DFT results

r²SCAN gives In16AgTi47 in Cm, No. 8 (remark: the magnetic order is undecided) a largest atomic moment of 1.12 μB, a magnetisation of 0.00 T and a size of the spin polarisation at Fermi level of 0.00 %.
r²SCAN predicts that Zn7TiTa8O28 in P1 has a shear modulus of 51 GPa and a Young's modulus of 134 GPa.
r²SCAN predicts that the (110) facet of iron monoaluminide (FeAl) in P4/mmm, No. 123 (remark: on (110), next to Al and Fe) has a barrier to splitting adsorbed N2 in r2SCAN of 1.54 eV, a barrier to splitting gaseous N2 in r2SCAN of 1.29 eV, an energy of N2's fragments side by side in r2SCAN of 0.05 eV and a transition-state energy for splitting N2 in r2SCAN of 1.289 eV.
r2SCAN+rVV10 predicts that LuTc2 in P63/mmc has a volume of 17.4 Å³ per atom.
r²SCAN gives ilmenite-type LiNbO3 in R-3 a volume of 11.2 Å³ per atom. In experiments on it, the volume is 11.26 Å³/atom (diffraction).
r²SCAN gives CdGa4Bi4S in R3m a shear modulus of 23 GPa and a Young's modulus of 60 GPa.
G0W0 with the Bethe-Salpeter equation (from r2SCAN) gives zinc borate phosphate (Zn3(BO3)(PO4)) in Pna2_1, No. 33 an energy of the lowest direct exciton by G0W0 and the Bethe-Salpeter equation of 5.89 eV and a computed binding energy of the exciton that the optical gap counts of 0.51 eV.
r2SCAN+rVV10 predicts that 1T-NbSe2 in P-3m1 has a shear modulus of 30 GPa and a Young's modulus of 73 GPa.
r²SCAN predicts that Ni3O4 in Cmmm, No. 65 has an elongation of the equilibrium shape of 1.14, a flatness of the equilibrium shape of 1.11, a mean surface energy of the equilibrium shape of 1.317 J/m² and a formation energy of a 5 nm particle of -1.006 eV per atom.
HSE06+D3 predicts that zinc-blende ZnSe has a computed least direct gap of 2.53 eV, a computed band gap with spin-orbit coupling of 2.38 eV, a density of 5.40 g/cm³ and an energy above competing phases of -466 meV/atom. Experiment gives ZnSe (F-43m) a band gap of 2.67 eV (zincblende), a band gap of 2.82 eV (zincblende, direct) and a density of 5.27 g/cm³ (zincblende).
r²SCAN gives Nd3TlTe2 in Pnma, No. 62 an energy of formation of -1.34 eV per atom.
r²SCAN gives MoSn15Bi16O56 in P-1, No. 2 a computed band gap of 0.85 eV.
r2SCAN+rVV10 predicts that the (011) surface of AgInTeSe in I212121 (remark: perhaps lowered by a distortion) has a surface energy of 0.40 J/m².
the study of a defect (r2SCAN+rVV10, against HSE06's band edges) gives As_Se in GaNa3Se3 in P2_1/c, No. 14 a defect's formation energy in mid-gap, under the growth that favours it of 0.94 eV.
r2SCAN+rVV10 predicts that VHSe2 in R3m, No. 160 has a volume of 15.1 Å³ per atom.
HSE gives MgRb4Cl6 in R-3c, No. 167 a computed band gap of 6.24 eV.
r2SCAN with spin-orbit coupling gives Bi2GeTe4 in R-3m, No. 166 an inversion energy by r2SCAN (negative if inverted) of -0.37 eV.
r²SCAN predicts that the (102) facet of PtNi3Ge4 in P2_1/m, No. 11 (no spin) has a surface energy of 1.39 J/m².
r2SCAN+rVV10 gives LiGe3SbTe5 in R3m, No. 160 an energy of formation of -0.22 eV per atom.
r2SCAN+rVV10 gives neutral Va_Zn in ZnSiSb2 in I-42d, No. 122 a change of the net moment by a vacancy of 0.00 μB.
the study of adsorption in HSE06+D4 (starting from r2SCAN's structures) predicts that the (001) facet of Ga3CuAs2Te2 in P-4m2, No. 115 has an adsorption energy of C by HSE06+D4 of 4.44 eV.
HSE predicts that ZnCu2SiTeS3 in P1, No. 1 has a computed band gap of 2.32 eV.
r²SCAN gives the (310) facet of Mn2ZnS4 in Fd-3m, No. 227 a surface energy of 0.56 J/m².
r²SCAN gives the (10-12) surface of MgNb2Ru3 in P-3m1 a work function of 4.52 eV.
r²SCAN predicts that MnPt7N16 in R-3 has a bulk modulus of 303 GPa.
r²SCAN gives Ra3SiO5 in I4/mcm, No. 140 a bulk modulus of 75 GPa.
the study of adsorption in HSE06 (starting from r2SCAN's structures) gives the (010) facet of SnZnAsP in Cc, No. 9 (slab: large) an adsorption energy of CO by HSE06 of -0.54 eV.
r²SCAN predicts that CoLa2CaO6 in R-3, No. 148 (remark: the magnetic order is undecided) has a net moment of 0.10 μB per atom.
r²SCAN predicts that CaGeB2O6 in R-3, No. 148 has a depth of the self-trapped hole's level of 2.22 eV and a hole self-trapping energy of 0.851 eV.
r²SCAN gives a dilute Mo solute in Ta5NbC6 in C2/m a heat of solution of Mo of 0.17 eV, a heat of solution of Mo at saturation of 0.49 eV and a change of volume by one atom of Mo of -1.6 Å³.
r²SCAN predicts that the (110) surface of ScFe2BC in Cmcm has a surface energy of 2.57 J/m².
r²SCAN predicts that SnFeAg2Se4 in I-4, No. 82 has a net moment of 0.00 μB per atom.